Simulation summary

TiPdCuIn [F-43m], neutral In-on-Cu antisite, 32-atom host supercell | r²SCAN+SOC | electronic density of states near the Fermi level (within about 0.4 eV): 0.420 states/eV per atom
Mg3RhPt2In3 [P31m] | SCAN+rVV10 | electronic density of states near the Fermi level (within about 0.4 eV): 0.411 states/eV per atom
In3BiTe4 [I4/mmm], neutral Bi-on-In antisite (site 2 of 2), 32-atom host supercell | DFT (r2SCAN) | electronic density of states near the Fermi level (within about 0.4 eV): 0.433 states/eV per atom
NbMo4Pt2Cu [P-4m2], neutral Nb-on-Pt antisite, 32-atom cell | DFT (r2SCAN) | electronic density of states near the Fermi level (within about 0.4 eV): 0.714 states/eV per atom
Mg14NiSn [P-6m2], neutral Ni-on-Mg antisite (next to 10 Mg, 1 Ni and 1 Sn), 32-atom host supercell | DFT (r2SCAN) | electronic density of states near the Fermi level (within about 0.4 eV): 0.361 states/eV per atom
Fe4CoGe2 [R-3m] | DFT (r2SCAN) | electronic density of states near the Fermi level (within about 0.4 eV): 0.566 states/eV per atom | spin polarization around the Fermi energy: -35.39 % | largest single-site spin moment (m_max): 2.760 Bohr magnetons
Pd5AuAs [P4/mmm], Zn substituting for Pd (11-fold site), 1 in 20 | BEEF-vdW | electronic density of states near the Fermi level (within about 0.4 eV): 0.480 states/eV per atom
Hf4NbC5 [C2/m], neutral C vacancy (site 1 of 3), 30-atom cell | DFT-PBEsol (remark: doubtful: it relaxed to a cell whose proportions differ from the given one's by over 8%) | electronic density of states near the Fermi level (within about 0.4 eV): 0.224 states/eV per atom
Ti2RuRh [Fm-3m], neutral vacancy on the Ti sublattice, 32-atom host supercell | DFT-PBEsol (remark: doubtful) | electronic density of states near the Fermi level (within about 0.4 eV): 0.795 states/eV per atom
FeB [Cmcm] | MS0 | electronic density of states near the Fermi level (within about 0.4 eV): 0.447 states/eV per atom | spin polarization around the Fermi energy: -34.05 % | largest single-site spin moment (m_max): 1.773 Bohr magnetons; vs expt.: FeB (Pnma): ordered moment 1.1 μB (for Fe, 4 K, magnetisation)
Fe4Pt4Ni5 [I4/m] | DFT-PBEsol | electronic density of states near the Fermi level (within about 0.4 eV): 0.908 states/eV per atom | spin polarization around the Fermi energy: -47.67 % | largest single-site spin moment (m_max): 2.926 Bohr magnetons
Cu3Au-type PtCu3 | DFT (r2SCAN) | electronic density of states near the Fermi level (within about 0.4 eV): 0.469 states/eV per atom